With GGA-PBEsol, we obtain for Ni2Cu7Sn3 (P3m1, #156) a volume of 13.5 Å³ per atom.
Calculations on CuCoSnSe4 (Imma, #74) ((001) plane strained biaxially by +3%) with HSE yield a theoretical band gap of 0.83 eV.
With HSE06+D3, we obtain for SnPt2S3Se3 (P3m1, #156) ((0001) plane strained biaxially by -2.4%) a theoretical band gap of 1.21 eV.
With PET-OMat-S (machine-learned potential), we obtain for Fe3Sn (Pm-3n) a bulk modulus of 116 GPa.
Calculations on RbIBr6 (P-1, #2) with GGA-PBEsol (remark: doubtful) yield a hole mass (harmonic mean over directions) of 1.361 m_e.
With GGA-PBEsol, we obtain for C15 NbCo2 (Fd-3m) (+3% uniaxial strain along [001]) a theoretical band gap of 0.00 eV. In experiments on unstrained NbCo2 (MgCu2 type, Fd-3m), the band gap is 0 eV (a metal, no gap).
With PBEsol+DMFT, we obtain for VAg3 (P63/mmc, #194) a largest lasting moment of a d shell in the paramagnet of 4.385 μB and a largest instantaneous moment of a d shell of 4.461 μB.
With HSE, we obtain for ε-FeSi (P213, #198) ((110) plane strained biaxially by -3%) a theoretical smallest direct gap of 1.479 eV, a median energy of the optical transitions of 4.810 eV, an energy relative to the unstrained cell of 37.49 meV/atom and a mean in-plane stress, positive in tension of -19.86 GPa. Experimentally, unstrained FeSi (cubic FeSi (B20), P213) has a smallest direct gap of 0.07 eV (single crystal, 7 K, spectroscopic ellipsometry).
Calculations on ordered Sc0.5Ga0.5N (R-3m, #166) (keeping the InGaN2 lattice) with GGA-PBEsol yield a theoretical smallest direct gap of 2.391 eV.
With GGA-PBEsol, we obtain for TiC (P-6m2) (on the lattice of MoC) (remark: doubtful) a mean Fermi velocity of 2.961 10⁵ m/s.
With r²SCAN, we obtain for y-Y2Si2O7 a mean electron mass of 0.49 electron masses.
With LDA, we obtain for Pb2FeH6 (Fm-3m, #225) a theoretical smallest direct gap of 0.443 eV.
Calculations on MoZn5 (P-62m, #189) with HISS (remark: without LO-TO splitting) yield a top optical phonon of 254 cm⁻¹.
Calculations on Mo4WAl (C2/m, #12) with HSEsol+SOC yield a theoretical band gap of 0.00 eV.
With SevenNet-0 (machine-learned potential), we obtain for Pb4Sn3Se7 (R3m) an energy of formation of -0.52 eV per atom.
With LDA, we obtain for C12H12Br2Cl2CuN2 (P-1, #2) ((001) plane strained biaxially by +3%) a net moment of 0.03 μB per atom.
Calculations on antifluorite Mg2Ge ((111) plane strained biaxially by +1%) with WC (remark: doubtful: the gap is so narrow that the bands may be crossed or inverted) yield a theoretical band gap of 0.05 eV. In the lab, unstrained Mg2Ge (antifluorite, Fm-3m) shows a band gap of 0.54 eV (298 K, indirect).
Calculations on CoGaAl2 (Cmcm, #63) with MACE-MPA-0 (machine-learned potential) yield a volume of 14.1 Å³ per atom.
Calculations on ordered Sn2.5Ge0.5Pb2 (Cm, #8) with optPBE-vdW yield a density of states within about 0.2 eV of the Fermi level of 0.184 states/eV per atom.
With Vashishta (force field), we obtain for wurtzite InP (P63mc) (-0.8% biaxial strain in the (10-10) plane) an energy relative to the unstrained cell of 1.246 meV/atom and a mean in-plane stress, positive in tension of -0.919 GPa.
Calculations on GdI3O9 (P21/c, #14) with HSE yield a net moment of 0.54 μB per atom.
With GGA-PBEsol, we obtain for LuAsO4 (P4/nbm) a density of 7.819 g/cm³, a mean distance to the nearest neighbour of 1.829 Å, a lattice constant a of 5.346 Å, a lattice constant c of 4.665 Å and a mean distance from the As site to its 4 nearest neighbours of 1.732 Å.
Calculations on D022 ZrAl3 with GGA-PBEsol yield a density of states within about 0.2 eV of the Fermi level of 0.345 states/eV per atom, a mean Fermi velocity of 5.898 10⁵ m/s, a shear modulus (Hill average) of 87.18 GPa, a Young's modulus (Hill average) of 206.2 GPa, an elastic constant C11 of 194.2 GPa and an elastic constant C12 of 91.95 GPa. In experiments on ZrAl3 (phase not stated), the Young's modulus is 196 GPa (phase of the measured sample not explicitly stated).
Calculations on Mg3Cd2ZnSe6 (P3m1, #156) with M06-SX yield a theoretical smallest direct gap of 2.296 eV.
With GAM, we obtain for HfFeSi (P4/nmm, #129) (remark: doubtful: it relaxed to a cell whose proportions differ from the given one's by over 8%) a bulk modulus of 205 GPa.
Calculations on rocksalt SnTe (Fm-3m, #225) with r²SCAN yield a lattice constant a of 6.376 Å, a density of 6.313 g/cm³, a mean distance to the nearest neighbour of 3.188 Å, a shortest distance from Te to its first shell of neighbours of 3.188 Å and a longest distance from Te to its first shell of neighbours of 3.188 Å. As measured, it has a = 6.327 Å (β, cubic) and a density of 6.15 g/cm³ (solid at the melting point).
With HSE06+D3, we obtain for β-GaS (P63/mmc) a lattice constant a of 3.584 Å, a lattice constant c of 15.80 Å, a density of 3.847 g/cm³, a mean distance to the nearest neighbour of 2.327 Å, a shortest distance from S to its first shell of neighbours of 2.327 Å and a longest distance from S to its first shell of neighbours of 2.327 Å. Measurements on GaS (P63/mmc) find a = 3.59 Å and a density of 3.86 g/cm³ (298 K).
Calculations on Sr2CaO2I2 (C2/m, #12) with r²SCAN yield an elastic Debye temperature of 202.0 K.
Calculations on C2H2N2O (Pnma) with evGW0@r2SCAN yield a theoretical smallest direct gap of 8.011 eV.
Calculations on Ag2CuSnS4 (I-42m) with HSE yield a theoretical band gap of 0.00 eV.
With SG4, we obtain for Ge2Si (I4/mcm) a volume of 17.1 Å³ per atom.
With r2SCAN+rVV10, we obtain for InGaAl2P2SbAs (Cm, #8) ((010) plane strained biaxially by -2%) a theoretical band gap of 0.46 eV.